{"compound": "Li3NiCoMnO6", "space_group": "C2", "method": "vdW-DF2", "calculated bandgap [eV]": 0.89}
{"compound": "RbBiGeS4", "space_group": "P21/c", "method": "HSE06", "calculated bandgap [eV]": 2.93, "measured": "RbBiGeS4 (monoclinic): band gap 2.23 eV"}
{"compound": "Ba₂BiInS₅", "space_group": "Cmc2₁", "method": "HSE06", "calculated bandgap [eV]": 2.35, "measured": "band gap 1.55 eV"}
{"compound": "In₂O₁₆Rb₂Te₆", "space_group": "P1̄", "system": "structure from r2SCAN relaxation", "method": "DD-r2SCANH with spin-orbit coupling", "calculated bandgap [eV]": 5.53}
{"compound": "Zn2MoO4(TeO3)", "space_group": "P21", "method": "HSE06, corrected for spin-orbit coupling", "calculated bandgap [eV]": 4.87}
{"compound": "LiZnN", "space_group": "F-43m", "method": "vdW-DF2", "calculated bandgap [eV]": 0.33, "measured": "band gap 1.91 eV (at an unstated temperature)"}
{"compound": "CsGeI₃", "space_group": "R3m", "method": "HSE06", "calculated bandgap [eV]": 1.46, "measured": "band gap 1.6 eV"}
{"compound": "AgAlTe2", "space_group": "I-42d", "method": "B3LYP", "calculated bandgap [eV]": 2.21, "measured": "band gap 2.27 eV (chalcopyrite, direct)"}
{"compound": "bismuthinite (Bi2S3)", "space_group": "Pnma", "method": "rev-vdW-DF2", "calculated bandgap [eV]": 1.23, "measured": "band gap 1.29 eV (powder, diffuse reflectance)"}
{"compound": "willemite-type GeO₄Zn₂", "method": "HSE06", "calculated bandgap [eV]": 4.05, "measured": "band gap 4.68 eV"}
{"compound": "O₅S₂Sm₂Ti₂", "space_group": "I4/mmm", "method": "HSE06", "remark": "4f levels left out", "calculated bandgap [eV]": 1.99, "measured": "band gap 2.13 eV"}
{"compound": "cristobalite-type BPO4", "space_group": "I-4", "system": "on the r2SCAN structure", "method": "an optimally tuned hybrid", "calculated bandgap [eV]": 11.78}
{"compound": "Ag3CuS2", "space_group": "I41/amd", "method": "PBE0", "calculated bandgap [eV]": 1.69, "measured": "band gap 1.05 eV (room-temperature tetragonal, powder, 300 K, diffuse reflectance)"}
{"compound": "α-ThSi2-type LaSi2", "space_group": "I41/amd", "method": "rev-vdW-DF2", "calculated bandgap [eV]": 0.00, "measured": "band gap 0 eV (tetragonal, a metal, no gap)"}
{"compound": "CaCuP2O7", "space_group": "P21/c", "method": "PBE+D3", "calculated bandgap [eV]": 0.89}
{"compound": "γ-Ni₂O₄Si", "method": "RPBE", "calculated bandgap [eV]": 1.34}
{"compound": "OS₆Sn₂Sr₂Zn", "space_group": "P4̄2₁m", "system": "structure from r2SCAN relaxation", "method": "HSE06", "calculated bandgap [eV]": 3.12, "measured": "band gap 3.52 eV"}
{"compound": "sillenite-type Bi₁₂O₂₀Si", "system": "structure from r2SCAN relaxation", "method": "evGW0", "calculated bandgap [eV]": 3.94, "measured": "band gap 3.2 eV (single crystal)"}
{"compound": "B₃KO₉Zn₄", "space_group": "P2/c", "system": "structure from r2SCAN relaxation", "method": "HSE06", "calculated bandgap [eV]": 4.75}
{"compound": "AsS₄Tl₃ fangite", "method": "r2SCANh", "calculated bandgap [eV]": 2.52, "measured": "band gap 1.8 eV"}
{"compound": "CsYCdSe3", "space_group": "Cmcm", "system": "on the r2SCAN+rVV10 structure", "method": "G0W0@r2SCAN, plus r2SCAN's shift by spin-orbit coupling", "calculated bandgap [eV]": 3.64, "measured": "optical gap 2.54 eV (for light along the 11.1 Å axis, at an unstated temperature, by optical absorption, on a single crystal)"}
{"compound": "Bi₇F₁₁O₅", "space_group": "C2", "method": "MS2", "calculated bandgap [eV]": 4.11, "measured": "band gap 4.05 eV (UV-vis diffuse reflectance)"}
{"compound": "dolomite CaMg(CO3)2", "space_group": "R-3", "method": "HSE06", "calculated bandgap [eV]": 7.21}
{"compound": "InPS₄", "space_group": "I4̄", "system": "structure from r2SCAN relaxation", "method": "DD-r2SCANH with spin-orbit coupling", "calculated bandgap [eV]": 4.12, "measured": "band gap 3.44 eV"}
{"compound": "B1 BaSe", "method": "optB86b-vdW", "calculated bandgap [eV]": 1.94, "measured": "band gap 3.42 eV (NaCl structure, 2 K, indirect, X-Gamma)"}
{"compound": "Ca5(PO4)3F", "space_group": "P63/m", "method": "B3LYP", "calculated bandgap [eV]": 7.64}
{"compound": "AsISe", "space_group": "P2₁/c", "method": "HSE06, corrected for spin-orbit coupling", "remark": "it relaxed far from the starting structure", "calculated bandgap [eV]": 2.49}
{"compound": "half-Heusler HfPdSn", "space_group": "F-43m", "method": "HSE06", "calculated bandgap [eV]": 0.57}
{"compound": "Mo₄O₁₅Y₂", "space_group": "P2₁/c", "system": "structure from r2SCAN relaxation", "method": "G0W0@r2SCAN, plus r2SCAN's shift by spin-orbit coupling", "calculated bandgap [eV]": 5.75, "measured": "band gap 3.5 eV (monoclinic, powder, UV-vis diffuse reflectance)"}
{"compound": "rock-salt ClLi", "method": "r2SCAN0", "calculated bandgap [eV]": 9.12, "measured": "band gap 9.5 eV (rock-salt, approximate)"}
{"compound": "GdMnO3", "space_group": "Pnma", "method": "HSEsol", "calculated bandgap [eV]": 2.06, "measured": "band gap 1.2 eV (UV-visible absorption)"}
{"compound": "O₂₀P₅Rb₃Ti₃", "space_group": "Pca2₁", "method": "PBE", "calculated bandgap [eV]": 2.61, "measured": "band gap 3.54 eV (orthorhombic, UV-Vis diffuse reflectance)"}